Computed values

Formula	Symmetry	System	Theory	Remark	Maximum zone-center phonon frequency (no LO-TO splitting) [cm^-1]	measured
lithium oxide Li2O	No. 136	-3.6% biaxial strain in the (110) plane, other dimensions held	r2SCAN+D3(BJ)-ATM	without LO-TO splitting	799	unstrained Li2O (antifluorite, Fm-3m): highest zone-centre phonon 520 cm⁻¹ (powder, Raman spectroscopy)
intermetallic VNi	No. 11	-0.8% uniaxial strain along [010]	PBEsol	without LO-TO splitting	311	-
Cd4HgS4Te	No. 44	+1% biaxial strain in the (001) plane	PET-OMat-S (machine-learned potential)	without LO-TO splitting	253	-
SrIrGe2	R-3m	+0.75% biaxial strain in the (0001) plane	r2SCAN	without LO-TO splitting	194	-
WO2	Fm-3m	+1% biaxial strain in the (001) plane	HSE06	without LO-TO splitting	638	-
RbCl2F	No. 123	+1% uniaxial strain along [100], other dimensions held	PBEsol	without LO-TO splitting	441	-
Ag2InAlS2Se2	No. 1	-	HISS	without LO-TO splitting	435	-
MnSiO3	No. 148	on the lattice of MnGeO3	PBEsol	without LO-TO splitting	693	-
potassium gallium silicide KGaSi	No. 187	-	GAM	without LO-TO splitting	370	-
Si7C	No. 25	-1.2% uniaxial strain along [010]	r2SCAN	without LO-TO splitting	710	-
Y2TeS	No. 166	-	SevenNet-l3i5 (machine-learned potential)	without LO-TO splitting	277	-
cobalt lead iodide CoPb2I6	No. 12	-	rVV10	without LO-TO splitting	147	-
tin iridium fluoride SnIrF6	No. 148	on the lattice of PbIrF6	SevenNet-l3i5 (machine-learned potential)	without LO-TO splitting	544	-
MgLi2SiSSe3	No. 8	-	r2SCAN	without LO-TO splitting	490	-
Cu5Si	P-62m	-	r2SCAN	without LO-TO splitting	299	-
Ga2NP	No. 160	+1.5% biaxial strain in the (0001) plane	SevenNet-0 (machine-learned potential)	without LO-TO splitting	485	-
intermetallic MgCu4Al	No. 216	-	PBEsol	without LO-TO splitting	353	-
CaWO4	I41/a	-	PBEsol	without LO-TO splitting	906	highest zone-centre phonon 912 cm⁻¹ (scheelite, quoted from earlier observation)
strontium hafnium sulfide Sr2HfS4	No. 55	-1% uniaxial strain along [010]	r2SCAN	without LO-TO splitting	338	-
niobium rhodium tin antimonide Nb4Rh4Sn3Sb	No. 215	-0.5% biaxial strain in the (111) plane	PET-OMat-S (machine-learned potential)	without LO-TO splitting	228	-
InAl2PSb2	No. 156	-	PBEsol	without LO-TO splitting	337	-
zinc indium tin nitride ZnIn2SnN4	No. 82	+6.75% shear strain between [100] and [001]	r2SCAN	doubtful: differences from other cells or methods may come from unequal k-meshes, smearings or other settings; without LO-TO splitting	626	-
intermetallic TaMo3Au2	No. 38	-	EAM (force field)	doubtful: it relaxed to a cell whose proportions differ from the given one's by over 8%; without LO-TO splitting	226	-
TlAsSe2	No. 160	-	HSE06	without LO-TO splitting	215	-